Calculated properties

hcp Cu (space group P63/mmc); PBEsol; volume per atom: 11.4 Å3/atom [experiment: Cu (Fm-3m): volume = 11.81 Å³/atom (diffraction)]
MnFeAlAs (space group P21), -1% uniaxial strain along [100]; PET-OMat-S (machine-learned potential); volume per atom: 13.0 Å3/atom
Cu2InGaO4 (space group P-3m1), +1.5% uniaxial strain along [0001]; PBEsol; average transverse strain: -0.568 %
MgB2ZrO6 (space group R-3), -2.25% biaxial strain in the (0001) plane; PBEsol; volume per atom: 9.6 Å3/atom
ZrHfO4 (space group P-4m2); r2SCAN; me*: 0.89 m0
Cu3Zn (space group Pmmm); RPBE (remark: doubtful: it includes the strain energy of another functional's geometry); enthalpy of formation: -0.01 eV per atom [experiment: Cu3Zn (phase not stated): formation enthalpy = -30.1 kJ/mol (298 K)]
SnGe2Se3 (space group C2/m), +0.75% biaxial strain in the (010) plane; LDA; volume per atom: 22.8 Å3/atom
W2AlN (space group P63/mmc), -3% biaxial strain in the (11-20) plane, other dimensions held; PBE; mean nearest-neighbour distance: 2.282 Å; shortest bond length from Al to its first coordination sphere: 2.697 Å; longest Al–neighbour distance in the first coordination sphere: 2.836 Å
KLaBiTaO6 (space group P4mm); LDA; calculated VBM–CBM gap: 1.59 eV
GeS, freestanding sheet; PBEsol (remark: doubtful: it relaxed to a cell whose proportions differ from the given one's by over 8%); electron affinity χ: 3.38 eV
NaMgBi (space group P4/nmm); revTPSS (remark: doubtful: the gap is so narrow that the bands may be inverted); me*: 0.03 m0
AlB3N4 (space group Imm2), at 2 GPa; r2SCAN+D4; calculated VBM–CBM gap: 2.58 eV
Al6Se5S (space group Cm); HSE06@PBE; calculated VBM–CBM gap: 1.87 eV
trigonal Te (space group P3121), +2% biaxial strain in the (0001) plane, other dimensions held; PBE+D3(BJ) (remark: without LO-TO splitting); maximum zone-center phonon frequency (no LO-TO splitting): 126 1/cm [experiment: unstrained Te (P3221): highest zone-centre phonon = 141 cm⁻¹ (Raman at room temperature)]
half-Heusler ZrNiSn (space group F-43m); HSE06; calculated VBM–CBM gap: 0.60 eV [experiment: band gap = 0.46 eV (activation of high-temperature resistivity)]
VMoS5 (space group I4mm); PBE; electronic density of states near the Fermi level (within about 0.2 eV): 0.675 states/eV per atom
Ni4SiGe3 (space group Cm), -0.8% uniaxial strain along [100]; PBEsol; longest Si–neighbour distance in the first coordination sphere: 2.380 Å; average transverse strain: 0.214 %
inverse trirutile Cr2WO6, no spin; PBE; electronic density of states near the Fermi level (within about 0.4 eV): 0.697 states/eV per atom
PbZnTe2 (space group P-4m2); LDA; volume per atom: 34.8 Å3/atom
cubic CsCdCl3 (space group Pm-3m); PBE; volume per atom: 30.0 Å3/atom [experiment: volume = 28.12 Å³/atom (diffraction)]
MoSeTe (space group P-6m2), +0.75% biaxial strain in the (0001) plane; LDA; volume per atom: 22.4 Å3/atom
2H-AlP, at 2 GPa; PBEsol; a-axis length: 3.833 Å; cell parameter along the c axis: 6.294 Å; crystallographic density Dx: 2.403 g/cc; mean nearest-neighbour distance: 2.349 Å; shortest bond length from Al to its first coordination sphere: 2.349 Å; longest Al–neighbour distance in the first coordination sphere: 2.359 Å [experiment: AlP (cubic, F-43m) at ambient pressure: density = 2.4 g/cm³ (300 K)]
TlCu4Se3 (space group P4/mmm), -3% uniaxial strain along [001]; PBEsol; electronic density of states near the Fermi level (within about 0.2 eV): 0.375 states/eV per atom; strain energy Es: 1.940 meV/atom; axial stress under uniaxial loading (tensile positive): -0.869 GPa
HfZn2 (space group Fd-3m), on the lattice of HfCo2; r2SCAN; VRH Poisson's ratio: 0.312; longitudinal sound velocity vl (polycrystalline): 5.421 km s⁻¹; vt (polycrystal): 2.833 km s⁻¹; θD from elastic constants: 395.1 K [experiment: unstrained HfZn2 (cubic Laves, MgCu2 type, Fd-3m): Debye temperature = 289 K (calorimetric, low-temperature heat capacity)]